ZnCr2SnO6 in R3
functional: DD-RSH-CAM
theoretical widest gap near the Fermi level: 5.199 eV
theoretical gap between filled and empty levels: 5.199 eV
largest spin moment on one atom: 2.677 μB

orthorhombic Co$_{5}$Ga$_{6}$ in Immm, (001) surface, d$_{slab}$ = 6.0 Å
functional: DFT (PBEsol)
density of states within about 0.2 eV of the Fermi level: 0.732 states/eV per atom

delta-TiH$_{2}$, (111) surface, d$_{slab}$ = 12.6 Å
functional: DFT (PBEsol)
theoretical band gap: 0.00 eV
experiment: bulk TiH2 (Fm-3m): band gap 0 eV (metallic, no gap)

monoclinic Ba$_{4}$Bi$_{2}$O in P2$_{1}$/m, H$_{\mathrm{i}}^{×}$, 28 atoms per supercell
functional: HISS
remark: doubtful: the k-mesh, or the interpolation on it, may be too coarse
theoretical widest gap near the Fermi level: 1.089 eV
net spin moment of the cell: 1 μB
largest spin moment on one atom: 0.149 μB